DFT results

At the PBE+D3(BJ) level, ordered WS₀.₂₅Se₁.₇₅ in P3m1, no. 156 (+2% biaxial strain in the (0001) plane) shows a V/N of 20.1 Å^3/atom.
At the LAK level, WNb in Pm3̄m, no. 221 (at 4 GPa) shows a V/N of 17.3 Å^3/atom.
At the r²SCAN level, TaNb₂PO₁₀ in Pm, no. 6 shows a V/N of 13.1 Å^3/atom.
In experiments on unstrained BaTiO3 (Pm-3m), the volume is 12.86 Å³/atom (diffraction). According to GGA-PBEsol, cubic barium titanate (+1.5% biaxial strain in the (110) plane) has a V/N of 12.9 Å^3/atom.
When Ag (P63/mmc) is measured, the volume is 17.81 Å³/atom (diffraction). According to revPBE, hcp Ag in P63/mmc has a V/N of 18.3 Å^3/atom.
According to DFT-LDA, HfV3Si4 in Pm has a V/N of 13.6 Å^3/atom.
According to r²SCAN+rVV10, WReS₃Te in P2₁/m, no. 11 has a V/N of 20.0 Å^3/atom.
According to RPBE, CSi2 in P3m1 has a V/N of 13.2 Å^3/atom.
In experiments on unstrained Zr3Sn (Pm-3n), the volume is 22.31 Å³/atom (diffraction). At the GGA-PBE level, Zr₃Sn in Fm3̄m, no. 225 (+4.5% uniaxial strain along [111]) shows a V/N of 22.8 Å^3/atom.
When Sr5Si3 (I4/mcm) is measured, the volume is 32.17 Å³/atom (298 K, diffraction). At the GGA-PBEsol level, Sr₅Si₃ in I4/mcm, no. 140 shows a V/N of 31.1 Å^3/atom.
At the r²SCAN level, TaNbCN in Pm shows a V/N of 13.6 Å^3/atom.
As measured, Co3O4 (Fd-3m) has a volume of 9.37 Å³/atom (diffraction). At the PET-OMat-S (machine-learned potential) level, Co3O4 in Fd-3m shows a V/N of 9.6 Å^3/atom.
At the PET-OMAD-S (machine-learned potential) level, Sc₃AlO₆ in Cm, no. 8 shows a V/N of 11.1 Å^3/atom.
According to GGA-PBEsol, CdInAlO₄ in R3m, no. 160 (+2% uniaxial strain along [11-20]) has a V/N of 12.4 Å^3/atom.
Measurements on GeSe (Pnma) find a volume of 22.91 Å³/atom (diffraction). At the DFT-LDA level, germanium selenide in P6₃/mmc, no. 194 shows a V/N of 21.3 Å^3/atom.
According to CHGNet 0.3.0 (machine-learned potential), CuGaF₄ in Cmmm, no. 65 (at 1 GPa) has a V/N of 12.6 Å^3/atom.
Measurements on InTe (Fm-3m) find a volume of 29.22 Å³/atom (diffraction). According to optB88-vdW, indium monotelluride in R3m, no. 160 has a V/N of 37.7 Å^3/atom.
According to GGA-PBEsol, InAuO in Cmme, no. 67 has a V/N of 19.7 Å^3/atom.
According to GGA-PBEsol, HfNb3O8 in P-42m has a V/N of 10.6 Å^3/atom.
At the AM05 level, MoAg in Cmmm, no. 65 shows a V/N of 15.8 Å^3/atom.
According to DFT-LDA, ordered Si₀.₂₅Ge₀.₇₅ in P4̄m2, no. 115 (+2.4% biaxial strain in the (001) plane) has a V/N of 21.8 Å^3/atom.
Experimentally, BaSb2O6 (P-31m) has a volume of 15.59 Å³/atom (294 K, diffraction). According to PET-OMAD-S (machine-learned potential), barium antimonate in P3̄1m, no. 162 has a V/N of 15.9 Å^3/atom.
As measured, KCl (Fm-3m) has a volume of 30.94 Å³/atom (diffraction). At the MACE-MPA-0 (machine-learned potential) level, rock-salt potassium chloride shows a V/N of 32.7 Å^3/atom.
At the r²SCAN level, SnWS₄ in Imma, no. 74 (+1.5% biaxial strain in the (001) plane) shows a V/N of 23.4 Å^3/atom.